Simulation summary

PtTeSe4, neutral V_{Se} center (next to 2 Pt and 1 Te) in a sheet, 36-atom cell by DFT (PBEsol) → valence band maximum below the vacuum level 5.1 eV
W2MoS4Te2, 2D sheet by vdW-DF3-opt2 (remark: doubtful) → valence band maximum below the vacuum level 4.9 eV
WSSe (space group Pnma), sheet, 2 layers by rMS-RPBEl → valence band maximum below the vacuum level 5.0 eV
AgMnO2 (space group C2/m, monoclinic), (100) surface, 10.7 Å film by PBEsol+SOC (remark: not the ground state) → valence band maximum below the vacuum level 4.6 eV
TlCdSbBr6 (space group P312, trigonal), (11-20) surface, 7.1 Å film by r²SCAN+rVV10 → valence band maximum below the vacuum level 7.0 eV
Ni5O8 (space group C2/m, monoclinic), (100) surface, 9.0 Å film by DFT (r2SCAN) (remark: not the ground state) → valence band maximum below the vacuum level 5.5 eV
LaZnPO (space group P4/nmm, tetragonal), (100) surface, 6.0 Å film by hybrid DFT (HSE06) → valence band maximum below the vacuum level 4.1 eV
PdZnF6 (space group R-3, rhombohedral), (11-20) surface, 7.5 Å film by r²SCAN+D3(BJ) → valence band maximum below the vacuum level 9.0 eV
SrCaSn (space group F-43m, cubic), (110) surface, 8.2 Å film by DFT (r2SCAN) → valence band maximum below the vacuum level 3.3 eV
CaZrO3 (space group Cmcm, orthorhombic), (010) surface, 15.5 Å film by DFT (PBEsol) → valence band maximum below the vacuum level 3.1 eV
SrGa2Si2 (space group P-3m1, trigonal), (11-20) surface, 8.4 Å film by sX-LDA (remark: doubtful: this k-mesh is coarse for a metal) → valence band maximum below the vacuum level 3.5 eV
SrHF (space group P4/nmm), (101) surface, 13.3 Å film by DFT (LDA) → valence band maximum below the vacuum level 4.8 eV
Cs2SnBr4I2 (space group I4/mmm, tetragonal), (101) surface, 12.8 Å film by hybrid DFT (HSE06) → valence band maximum below the vacuum level 6.6 eV
Zr2N2O (space group I4/mmm, tetragonal), (100) surface, 10.0 Å film by HISS → valence band maximum below the vacuum level 5.6 eV
YTlGeBr6, (11-20) film, about 14 Å thick (on the ordered crystal's own axes), with I for the outermost Br by DFT (LDA) → valence band maximum below the vacuum level 6.6 eV
MgTiN2 (space group R-3m), (10-10) surface, 3.5 Å film by r²SCAN+D3(BJ) → valence band maximum below the vacuum level 4.0 eV
perovskite CaSnO3, (100) surface, 11.4 Å film by DFT (LDA) → valence band maximum below the vacuum level 6.6 eV; vs measured: CaSnO3 (Pnma): ionisation energy 8.305 eV (film, 12 nm, in situ UPS)
Fr2Se3 (space group Cmc2_1, orthorhombic), (110) surface, 6.5 Å film by hybrid DFT (HSE06) → valence band maximum below the vacuum level 4.2 eV
In2Ga2BAs5 (space group I-4m2), (100) surface, 7.9 Å film by DFT (r2SCAN) → valence band maximum below the vacuum level 4.7 eV
WMoS4, neutral S-on-Mo antisite in a sheet, 24-atom cell by DFT (LDA) → valence band maximum below the vacuum level 5.5 eV
Tl2RuCl2Br4 (space group C2/m, monoclinic), (001) surface, 11.7 Å film by hybrid DFT (HSE06) → valence band maximum below the vacuum level 6.6 eV
FrInO2 (space group I-42d), (110) surface, 20.2 Å film by vdW-DF-cx (remark: doubtful: the cell may not be fully relaxed) → valence band maximum below the vacuum level 4.5 eV
Ag2Zn2TeO6 (space group C2/m, monoclinic), (010) surface, 13.8 Å film by DFT (LDA) → valence band maximum below the vacuum level 5.4 eV
Sn3Pt2S10 (space group C2/m, monoclinic), 2D sheet, 2 layers by r²SCAN+D3(BJ) → valence band maximum below the vacuum level 6.6 eV
BiSb3Se4Te2 (space group Cm, monoclinic), 2D sheet, 3 layers by PBEsol+D3(BJ) (remark: doubtful) → valence band maximum below the vacuum level 5.5 eV
Fr4RbBr5 (space group Immm), (100) surface, 7.7 Å film by DFT (PBEsol) → valence band maximum below the vacuum level 5.2 eV
KNaCdSnS4 (space group I-4, tetragonal), (100) surface, 17.4 Å film by SCAN+rVV10 → valence band maximum below the vacuum level 6.2 eV
CsBr2 (space group I4/mmm, tetragonal), (100) surface, 12.2 Å film by sX-LDA → valence band maximum below the vacuum level 5.9 eV
Sn2HfF8, Pb_{Sn} center in a sheet, 1 in 8 by HISS (remark: doubtful) → valence band maximum below the vacuum level 7.4 eV
Li2ZnSiS4 (space group I-4), (100) surface, 11.1 Å film by HISS → valence band maximum below the vacuum level 7.5 eV
Ga2AlBAs4 (space group Cm, monoclinic), (010) surface, 3.8 Å film by HISS → valence band maximum below the vacuum level 6.1 eV
PtO2 (space group Pa-3), (001) surface, 7.4 Å film by hybrid DFT (HSE06) → valence band maximum below the vacuum level 7.4 eV